Measurements on TbInO3 (P63cm) find a = 6.309, c = 12.307 Å (273 K, diffraction). When TbInO3 (P63cm) is calculated with BEEF-vdW, the a is 6.397 angstrom and the lattice parameter c is 12.433 angstrom.

When Heusler GaTiNi₂ (Fm3̄m) is calculated with LAK, the spin magnetic moment μS on the nickel atom is 0.53 μ_B and the spin magnetic moment μS on the titanium atom is 0.04 μ_B.

Experimentally, ZrZn2 (Fd-3m) has a = 7.396 Å (C15 Cu2Mg type). We ran DFT (PBEsol) on C15 ZrZn2 (Fd-3m) and found that its a is 7.284 angstrom.

In experiments on CaC2 (I4/mmm), the formation enthalpy is -62.7 kJ/mol, or -0.217 eV/atom (298 K). We ran RPA on CaC₂ (I4/mmm) (geometry optimized with r2SCAN) and found that its heat of formation is -0.23 eV/atom.

When Sn₂K₂S₅ (C2/c) is calculated with DFT-LDA, the a is 10.909 angstrom, the unit-cell edge length b is 7.566 angstrom, the lattice parameter c is 11.371 angstrom and the interaxial angle β is 107.67 °.

In the lab, MoSi2 (I4/mmm) shows a volume of 13.42 Å³/atom (diffraction). When α-MoSi₂ (I4/mmm) is calculated with PET-MAD (a learned potential that was trained on r2SCAN), at its own relaxed structure and not DFT's, the average volume per atom is 13.3 Å^3/atom.

Experiment gives CdDyCsSe3 (Cmcm) a band gap of 2.57 eV (single crystal, (010) face). We ran r2SCANh on CdDyCsSe₃ (Cmcm) (remark: 4f levels left out) and found that its theoretical Eg (direct) is 3.23 eV.

Experiment gives Ga3Nd3Ge2O10S3 (P-62c) a = 10.016, c = 7.337 Å (hexagonal, single crystal). We ran rev-vdW-DF2 on Ga₃Nd₃Ge₂O₁₀S₃ (P6̄2c) and found that its a is 10.080 angstrom and its lattice parameter c is 7.360 angstrom.

Measurements on Cs3Sb2Cl9 (orthorhombic beta phase, Pnma) find an optical gap of 2.86 eV (UV-vis absorption). We ran r2SCANh on α-Cs₃Sb₂Cl₉ (P321) (structure relaxed with r2SCAN+rVV10) and found that its theoretical Eg (direct) is 3.05 eV.

When AuEuSb (P63/mmc) is measured, the volume is 26.70 Å³/atom (diffraction). We ran DFT (PBEsol) on AuEuSb (P6₃/mmc) and found that its average volume per atom is 25.4 Å^3/atom.

We ran revPBE+D3 on beryllonite (BeNaPO₄) (P2₁/c) and found that its theoretical Eg (direct) is 6.01 eV.

Measurements on SnZnAs2 (I-42d) find a static permittivity of 15.6 (300 K). When chalcopyrite SnZnAs₂ is calculated with HSE06+D3, the static dielectric constant κ is 13.5.